Calculated properties

Task: estimate the r2SCAN result for Hf2Ru4BeAs [P4/mmm, tetragonal].
Answer: net magnetization 0.00 μB/atom

Q: What does r2SCAN give for LuZrNi2P2 [P63/mmc, hexagonal]?
A: The calculated density is 8.07 g/cm3, the decomposition energy ΔEd (compound minus competing phases) is -2 meV/atom, the cohesion energy is 5.62 eV atom⁻¹ and the density of states at the Fermi level is 0.25 per eV per atom.

Task: estimate the PBE result for TiFe5Si2 [I41/amd, tetragonal].
Answer: calculated density 7.11 g/cm3, decomposition energy ΔEd (compound minus competing phases) 25 meV/atom, cohesion energy 5.35 eV atom⁻¹ and density of states at the Fermi level 0.60 per eV per atom

Task: estimate the HSE06 result for MgP2N4 [Pc].
Answer: computed electronic band gap 6.25 eV

Task: estimate the r2SCAN result for LaFe5As3 [P21/m].
Answer: E_form -0.36 eV atom⁻¹

Q: What does r²SCAN+rVV10 give for La2CTe [R-3m, rhombohedral]?
A: The E_form is -0.99 eV atom⁻¹.

Task: estimate the r2SCAN result for Nb5Ir3 [P63/mcm, hexagonal].
Answer: volume per atom 17.2 Å3/atom

Q: What does r²SCAN+U give for NaEuSe2 [R-3m, rhombohedral]?
A: The E(trivalent) − E(divalent) is -0.93 eV per ion and the relative volume decrease for the 2+ → 3+ valence transition is 5.2 %.

Task: estimate the r²SCAN+U result for MgV2O3 [P63/mcm].
Answer: volume per atom 9.8 Å3/atom

Task: estimate the r²SCAN+U result for Li11Co7Mn2O20 [P-1, triclinic].
Answer: largest local moment 2.56 Bohr magnetons, magnetisation μ0M 0.00 T and energy gain of the FM state over the most stable alternative spin configuration -2 meV per magnetic atom

Q: What does a Pourbaix diagram (r²SCAN, with tabulated energies of ions and oxides) give for Tl2Hg6Te7 [P42nm, tetragonal]?
A: The maximum fraction of atoms other than O and H dissolved or released as gas at pH 7 between −0.7 and 0.7 V is 60 %, the volume ratio of oxygen-containing solid products to the parent phase at its least stable potential between −0.7 and 0.7 V at pH 7 is 0.0 and the maximum Pourbaix decomposition energy at pH 7 from −0.7 to 0.7 V is 0.38 eV atom⁻¹.

Task: estimate the r2SCAN result for Cs2CoVF6 [Pmma].
Answer: computed electronic band gap 0.17 eV

Q: What does r2SCAN give for Mn3BiSb [P-6m2, hexagonal]?
A: The E_form is 0.00 eV atom⁻¹.

Task: estimate the r²SCAN+U result for Mn2TiRuO6 [R3, rhombohedral].
Answer: E_form -2.14 eV atom⁻¹

Task: estimate the r²SCAN+rVV10 result for PbMoSe3 [Pma2, orthorhombic].
Answer: E_form -0.68 eV atom⁻¹

Task: estimate the r2SCAN result for MgMn6In4Ge2 [Amm2].
Answer: calculated density 6.86 g/cm3, decomposition energy ΔEd (compound minus competing phases) 58 meV/atom, cohesion energy 3.04 eV atom⁻¹ and density of states at the Fermi level 0.37 per eV per atom